GGA-PBE predicts that BaCaNb₂O₆ (P4/mmm) has a density of states within about 0.2 eV of the Fermi energy of 0.261 states/eV per atom.

PW91 predicts that K3SbTe4 (R3c) has a hole effective mass (harmonic mean over directions) of 0.932 m_0.

WC gives RuCo₂Ni (P6̄m2) a calculated E_g of 0.0 eV.

RPBE predicts that Cd₃ZnS₃Se (R3m) (+2.4% (101̄0) biaxial strain) has a calculated lowest direct band-gap energy E_dir of 1.118 eV.

GGA-PBE gives Ga₄Sb₃As (Cm) (+1% (001) biaxial strain) a cell volume per atom of 29 Å^3/atom.

GGA-PBE predicts that Ta₂Nb₄C₃ (P3̄m1) ([11̄00] axis strained uniaxially by -1.5%) has a cell volume per atom of 14 Å^3/atom.

PET-OMat-S (machine-learned potential) gives BaNi₂As₂ (C2/m) (-0.8% (001) biaxial strain) a strain energy of 1.141 meV/atom and a mean in-plane normal stress in the tension-positive convention of -0.909 GPa.

PBE+D3(BJ) predicts that AsSbSTe₂ (R3m) has a ΔE_f of -0.1 eV per atom.

GGA-PBEsol predicts that Zn₃S₂Se (Imm2) (-1% (010) biaxial strain) has a static dielectric constant of 9.

GGA-PBE predicts that Ag₁₁CuSn₄ (Amm2) has a calculated E_g of 0.0 eV.

r²SCAN predicts that CoAg (Pm3̄m) (remark: doubtful: it includes the strain energy of another functional's geometry) has an energy relative to the Cmmm phase of 149.5 meV/atom.

GFN1-xTB (tight binding) gives GeSi3 (P3m1) (remark: without LO-TO splitting) a highest Γ-point phonon frequency of 444 cm^-1. Experimentally, Si0.75Ge0.25 (diamond-type random alloy, Fd-3m) has a highest zone-centre phonon of 502 cm⁻¹ (film, 300 K, Raman scattering).

GGA-PBEsol gives Mg₂Pd₃O₈ (P6₃mc) (shear strain of +1.12% between the [11̄00] and [0001] directions) (remark: doubtful: the k-points may have missed a band edge, or a crossing of bands) a hole effective mass (harmonic mean over directions) of 3.847 m_0.

GGA-PBE gives Re₂S₂SeTe (P3m1) a net magnetization of 0.0 Bohr magnetons per atom.

MACE-MPA-0 (machine-learned potential) predicts that ScNbS4 (I-4) (remark: without LO-TO splitting) has a highest Γ-point phonon frequency of 406 cm^-1.

GGA-PBE gives Sc₂Y₃GaN₆ (P4mm) a cell volume per atom of 13 Å^3/atom.